DFT results

At the PET-OMat-S (machine-learned potential) level, tetragonal ordered Sc0.5Al0.5N (space group P4/mmm) shows a volume of 10.2 Å³ per atom.

According to GGA-PBE, rhombohedral LiNO3 (space group R-3c) has a volume of 10.0 Å³ per atom.

According to GGA-PBEsol, rhombohedral ScAl3O6 (space group R3) has a volume of 9.2 Å³ per atom.

At the PET-OMat-S (machine-learned potential) level, cubic NiRu3Si8 (space group Pm-3m) shows a volume of 14.8 Å³ per atom.

According to BLYP, HgTe (space group F-43m) has a volume of 40.2 Å³ per atom. Experimentally, it has a volume of 33.50 Å³/atom (diffraction).

At the PET-OMAD-S (machine-learned potential) level, rhombohedral CdIn4As4S (space group R3m) shows a volume of 27.6 Å³ per atom.

According to GFN1-xTB (tight binding), Si-III has a volume of 20.2 Å³ per atom. Experiment gives it a volume of 18.26 Å³/atom (diffraction).

According to MACE-MPA-0 (machine-learned potential), half-Heusler LiMgAs has a volume of 20.1 Å³ per atom.

According to PET-OMat-S (machine-learned potential), orthorhombic HfTiGe2O8 (space group Immm) has a volume of 10.8 Å³ per atom.

According to GGA-PBE, tetragonal InTe (space group I4/mcm) has a volume of 33.7 Å³ per atom. When InTe (Fm-3m) is measured, the volume is 29.22 Å³/atom (diffraction).

At the PET-OMat-S+D3(BJ) (machine-learned potential) level, Sc3InN4 (space group C2/m) shows a volume of 11.6 Å³ per atom.

At the r²SCAN level, cubic TeSe3 (space group Im-3m) shows a volume of 24.6 Å³ per atom.

According to PET-OMAD-S+D3(BJ) (machine-learned potential), wurtzite ZnTe (space group P6_3mc) has a volume of 27.0 Å³ per atom. Measurements on it find a volume of 27.59 Å³/atom (diffraction).

According to PET-MAD-S 1.6 (machine-learned potential), MgLaHg2 (space group Fm-3m) has a volume of 25.1 Å³ per atom.

According to SevenNet-l3i5 (machine-learned potential), SnSi2O6 (space group C2) has a volume of 14.8 Å³ per atom.

At the SevenNet-0 (machine-learned potential) level, orthorhombic KLaC2O6 (space group Pmn2_1) shows a volume of 14.3 Å³ per atom.